First-principles data

Crystal & Symmetry & Theory & Average volume per atom [Å³ per atom] & measured \\
\hline
cubic strontium titanium oxide & - & LAK & 12 & volume = 11.91 Å³/atom (diffraction) \\
ordered Hf$_{0.25}$Ti$_{0.75}$Se$_2$ & Cmmm & DFT-PBEsol & 20 & - \\